{"compound": "Hg(IO3)2", "space_group": "P21", "expt.": "volume 15.78 Å³/atom (diffraction)", "method": "r²SCAN+rVV10", "volume [Å³ per atom]": 14.7}
{"compound": "GaCaB3O7", "space_group": "#67", "method": "DD-r²SCANH with spin-orbit coupling", "calculated band gap [eV]": 8.49}
{"compound": "Si2BP", "space_group": "I-42d", "system": "(211) surface", "method": "r²SCAN", "remark": "may be polar", "surface energy [J/m²]": 1.80}
{"compound": "Ni4VO8PF2", "space_group": "#4", "method": "r²SCAN+U", "net magnetic moment [μB per atom]": 0.00}
{"compound": "Ni13Zn3O16", "space_group": "#123", "method": "r²SCAN+U", "volume [Å³ per atom]": 9.2}
{"compound": "(001) AlFeMn4K2O12 surface", "space_group": "#12", "method": "r²SCAN+U", "remark": "may be polar", "surface energy [J/m²]": 0.96}
{"compound": "Os2TlO2Br4", "space_group": "#65", "system": "spin-orbit: if heavy", "method": "the bands' velocities (r²SCAN, with PBEsol's spin-orbit correction)", "plasma energy in r2SCAN, with any correction for spin-orbit coupling [eV]": 3.41}
{"compound": "TcNbLiN3", "space_group": "#186", "method": "r²SCAN", "formation energy [eV per atom]": -0.66}
{"compound": "ZnCdMgAs2", "space_group": "#142", "method": "r²SCAN", "shear modulus [GPa]": 25, "Young's modulus [GPa]": 66}
{"compound": "Ga2Cu2SeS3", "space_group": "#5", "method": "HSE", "least vertical distance from the electrons' band to the next, near its edge, in HSE06, up to 5 eV [eV]": 1.00, "limited density-of-states mass of the electrons in HSE06 [mₑ]": 0.18}
{"compound": "Bi2PtBa4", "space_group": "#122", "system": "temperature: 600, bands: hse06, carriers: electrons, doping: 19", "method": "strained cells' stresses (r²SCAN+rVV10)", "longitudinal modulus, as AMSET was given it [GPa]": 47}
{"compound": "TaLuC2", "space_group": "#166", "method": "r²SCAN", "net magnetic moment [μB per atom]": 0.00}
{"compound": "Pt3CaO6", "space_group": "#65", "system": "temperature: 300", "method": "Boltzmann equation in r²SCAN", "mean lattice thermal conductivity at 300 K by the Boltzmann equation in r2SCAN [W/(m K)]": 42.62, "lattice thermal conductivity in its worst direction at 300 K by the Boltzmann equation in r2SCAN [W/(m K)]": 35.44, "ratio of the best direction's lattice thermal conductivity to the worst's at 300 K by the Boltzmann equation in r2SCAN": 1.42, "mean width of the phonons, as a share of their frequency, at 300 K by the Boltzmann equation in r2SCAN [%]": 0.58, "share of the lattice thermal conductivity that is tunnelling between modes at 300 K by the Boltzmann equation in r2SCAN [%]": 0.38}
{"compound": "Al2SiO5", "space_group": "#141", "method": "DD-r²SCANH", "excess of the least direct gap over the band gap by DD-r2SCANH [eV]": 0.07}
{"compound": "TbB3O6", "space_group": "Pca21", "method": "r²SCAN, quasi-harmonic to first order", "mean linear thermal expansion at 300 K by r2SCAN [10⁻⁶/K]": 5.7, "mean linear thermal expansion from 300 to 1000 K by r2SCAN [10⁻⁶/K]": 7.8, "mean Grüneisen parameter at 300 K by r2SCAN": 0.96, "thermal pressure coefficient at 300 K by r2SCAN [MPa/K]": 2.48, "thermal expansion along a at 300 K by r2SCAN [10⁻⁶/K]": 5.1, "thermal expansion along b at 300 K by r2SCAN [10⁻⁶/K]": 7.6}
{"compound": "(103) Al2Pd2Sr surface", "space_group": "#139", "method": "GGA-PBEsol", "surface energy [J/m²]": 0.95}
{"compound": "LaAsO", "space_group": "#63", "method": "GGA-PBEsol", "bulk modulus [GPa]": 75}
{"compound": "Be3As2", "space_group": "P-1", "system": "temperature: 300", "method": "Boltzmann equation in the hybrid HSE06", "mean lattice thermal conductivity at 300 K by the Boltzmann equation in HSE06 [W/(m K)]": 7.25, "lattice thermal conductivity in its worst direction at 300 K by the Boltzmann equation in HSE06 [W/(m K)]": 5.17, "ratio of the best direction's lattice thermal conductivity to the worst's at 300 K by the Boltzmann equation in HSE06": 2.04, "mean width of the phonons, as a share of their frequency, in HSE06 at 300 K [%]": 1.9, "share of the lattice thermal conductivity that is tunnelling between modes in HSE06 at 300 K [%]": 8.00}
{"compound": "MgBe3O4", "space_group": "Pmn21", "method": "r²SCAN", "shear modulus [GPa]": 107, "Young's modulus [GPa]": 271}
{"compound": "Cd2BaSb2", "space_group": "#141", "method": "r²SCAN", "net magnetic moment [μB per atom]": 0.00}
{"compound": "SnGe3Se4", "space_group": "#160", "method": "r²SCAN+rVV10", "net magnetic moment [μB per atom]": 0.00}
{"compound": "2H-WTe2", "space_group": "P63/mmc", "system": "temperature: 300", "method": "r²SCAN+rVV10", "lattice thermal conductivity in its best direction at 300 K by the Boltzmann equation in r2SCAN [W/(m K)]": 26.14, "mean lattice thermal conductivity with one isotope of each element at 300 K by the Boltzmann equation in r2SCAN [W/(m K)]": 18.73, "share of the heat-carrying phonons' scattering that is by four-phonon collisions at 300 K by the Boltzmann equation in r2SCAN [%]": 3.5, "free path beyond which half of the heat is carried at 300 K by the Boltzmann equation in r2SCAN [nm]": 121.8, "lattice thermal conductivity along a at 300 K by the Boltzmann equation in r2SCAN [W/(m K)]": 26.14, "lattice thermal conductivity along b at 300 K by the Boltzmann equation in r2SCAN [W/(m K)]": 26.14}
{"compound": "(11-2) PdRb6Ge4Cl24 surface", "space_group": "#12", "method": "r²SCAN+rVV10", "surface energy [J/m²]": 0.16}
{"compound": "MgAg2GeTe4", "space_group": "#121", "method": "r²SCAN", "bulk modulus [GPa]": 42}